Pt3Se4Te2 (No. 164), biaxial ε∥ = +0.75%, (0001) plane by PBE+D3(BJ) (remark: doubtful: the k-mesh, or the interpolation on it, may be too coarse) -> density of states within about 0.2 eV of the Fermi energy 0.305 states/eV per atom
CaF2-type cobalt disilicide by DFT-PBEsol -> density of states within about 0.2 eV of the Fermi energy 0.339 states/eV per atom, ⟨vF⟩ 7.560 10⁵ m/s, Voigt–Reuss–Hill shear modulus 72.93 GPa, VRH Young's modulus 194.5 GPa, C11 262.3 GPa, C12 160.9 GPa; vs experimental value: Young's modulus 160 GPa, C11 225 GPa (single crystal, 298 K, ultrasonic), C12 138 GPa (single crystal, 298 K, ultrasonic)
RuCo (No. 221) by PW91 -> density of states within about 0.2 eV of the Fermi energy 1.628 states/eV per atom, ⟨vF⟩ 3.296 10⁵ m/s, spin polarisation near the Fermi level -50.15 %, max. atomic spin moment ms 1.331 μB
NbV (No. 221) by DFT-PBE -> density of states within about 0.2 eV of the Fermi energy 1.855 states/eV per atom, ⟨vF⟩ 4.051 10⁵ m/s, Voigt–Reuss–Hill shear modulus 24.61 GPa, VRH Young's modulus 70.52 GPa, C11 251.6 GPa, C12 137.2 GPa; vs experimental value: NbV (alloy, Im-3m): shear modulus 39.7 GPa (Hill average of constants from in-situ neutron diffraction), Young's modulus 109.7 GPa (Hill average of constants from in-situ neutron diffraction)
rock-salt zinc selenide by DFT-PBE (remark: doubtful) -> density of states within about 0.2 eV of the Fermi energy 0.281 states/eV per atom
NbW3CrN5 (No. 156), biaxial ε∥ = -1.5%, (0001) plane by DFT-PBE -> density of states within about 0.2 eV of the Fermi energy 0.571 states/eV per atom, spin polarisation near the Fermi level 20.82 %, strain energy per atom 10.05 meV/atom, mean biaxial stress (tension positive) -10.62 GPa
SrRu2TiO6 (No. 123) by DFT-PBEsol -> density of states within about 0.2 eV of the Fermi energy 0.808 states/eV per atom, spin polarisation near the Fermi level 16.79 %, max. atomic spin moment ms 0.779 μB
ordered Sn0.125Ge0.75Si0.125 (No. 160), biaxial ε∥ = -1%, (11-20) plane by DFT-r2SCAN -> density of states within about 0.2 eV of the Fermi energy 0.012 states/eV per atom
simple cubic antimony, under an applied pressure of 0.5 GPa by DFT-PBEsol -> density of states within about 0.2 eV of the Fermi energy 0.476 states/eV per atom, ⟨vF⟩ 16.22 10⁵ m/s
VPtTe4 (No. 10) by DFT (LDA) -> density of states within about 0.2 eV of the Fermi energy 0.648 states/eV per atom, spin polarisation near the Fermi level 42.02 %, max. atomic spin moment ms 1.357 μB
Mg7V (No. 225) by DFT-r2SCAN (remark: not the ground state) -> density of states within about 0.2 eV of the Fermi energy 0.627 states/eV per atom, spin polarisation near the Fermi level 20.05 %, max. atomic spin moment ms 2.812 μB
Ni3AgBi (No. 187), in the Ni3InBi lattice by r2SCAN+rVV10 -> density of states within about 0.2 eV of the Fermi energy 0.723 states/eV per atom
ordered Mg0.5Cd0.25Zn0.25Se (No. 123), biaxial ε∥ = -1.5%, (110) plane by DFT-r2SCAN (remark: doubtful) -> density of states within about 0.2 eV of the Fermi energy 0.061 states/eV per atom
ordered VSSe0.5Te0.5 (No. 156) by rev-vdW-DF2 -> density of states within about 0.2 eV of the Fermi energy 0.545 states/eV per atom, spin polarisation near the Fermi level -25.85 %, max. atomic spin moment ms 0.737 μB
RuCoTiSi6 (No. 107) by AM05 -> density of states within about 0.2 eV of the Fermi energy 0.436 states/eV per atom
ordered Cd0.375Zn0.625 (No. 25), under an applied pressure of 6 GPa by AM05 -> density of states within about 0.2 eV of the Fermi energy 0.241 states/eV per atom
AgIn (No. 12) by DFT-r2SCAN -> density of states within about 0.2 eV of the Fermi energy 0.305 states/eV per atom, ⟨vF⟩ 12.68 10⁵ m/s
SrBeTiPb2 (No. 129), biaxial ε∥ = -1.5%, (001) plane by MS2 (remark: doubtful) -> density of states within about 0.2 eV of the Fermi energy 0.384 states/eV per atom, max. atomic spin moment ms 1.275 μB
WPBr (P-6m2) by DFT (LDA) -> density of states within about 0.2 eV of the Fermi energy 0.806 states/eV per atom
TiNbN2 (No. 123), ε_[100] = +2%, uniaxial by rVV10 -> density of states within about 0.2 eV of the Fermi energy 0.501 states/eV per atom, ⟨vF⟩ 7.296 10⁵ m/s, applied uniaxial stress (σ > 0 for tension) 5.426 GPa
Ba3Al2Sn2 (No. 71), biaxial ε∥ = +1.6%, (001) plane by DFT-PBEsol -> density of states within about 0.2 eV of the Fermi energy 0.381 states/eV per atom, strain energy per atom 3.673 meV/atom, mean biaxial stress (tension positive) 1.097 GPa
AlSb (P4/mmm) by optB88-vdW (remark: doubtful) -> density of states within about 0.2 eV of the Fermi energy 0.495 states/eV per atom, ⟨vF⟩ 9.173 10⁵ m/s
ordered Hf0.5Ti0.5NbN2 (No. 10), biaxial ε∥ = -1.5%, (001) plane by DFT-PBE -> density of states within about 0.2 eV of the Fermi energy 0.415 states/eV per atom, strain energy per atom 7.256 meV/atom, mean biaxial stress (tension positive) -7.178 GPa
ReMoS4, free-standing 2D crystal by DFT (LDA) -> density of states within about 0.2 eV of the Fermi energy 0.482 states/eV per atom